Hf2N2Ti [R3m]
functional: r²SCAN
mean atomic volume: 13.1 Å³/atom

wurtzite boron phosphide [P63mc], biaxially strained by -3% in the (0001) plane
functional: LDA
mean atomic volume: 10.7 Å³/atom
experimental value: unstrained BP (F-43m): volume = 11.77 Å³/atom (diffraction)

B7NP6 [I-4m2]
functional: GGA-PBEsol
mean atomic volume: 10.7 Å³/atom

Al3In [C2/m]
functional: HSE12s+SOC
mean atomic volume: 18.9 Å³/atom

RbFeS2 [C2/c]
functional: HSE
mean atomic volume: 28.5 Å³/atom

In4N3P [Cm]
functional: r2SCAN-L
mean atomic volume: 18.0 Å³/atom

Mg2Mn2Ti [I4/mmm]
functional: MACE-MPA-0 (machine-learned potential)
mean atomic volume: 17.1 Å³/atom

YTlSe2 [R-3m]
functional: GGA-PBEsol
mean atomic volume: 27.8 Å³/atom

HgAl4As4Se [R3m]
functional: HSE
mean atomic volume: 24.0 Å³/atom

Ag2CdSiSe3Te [Cm], -3% biaxial strain in the (100) plane
functional: HSE
mean atomic volume: 26.4 Å³/atom

CdZn3Se3Te [P3m1]
functional: Stillinger-Weber (force field)
mean atomic volume: 25.2 Å³/atom

AlCaGaS2Se2 [P21]
functional: LDA
mean atomic volume: 23.4 Å³/atom

CaCdS3Zn [Cm]
functional: GGA-PBEsol
mean atomic volume: 24.3 Å³/atom

Fe3PPd [Pm-3m]
functional: GGA-PBEsol
mean atomic volume: 14.0 Å³/atom

ThSF2 [Pmmn]
functional: SevenNet-0+D3(BJ) (machine-learned potential)
mean atomic volume: 16.2 Å³/atom

TiRuIrIn [F-43m]
functional: r²SCAN
mean atomic volume: 15.5 Å³/atom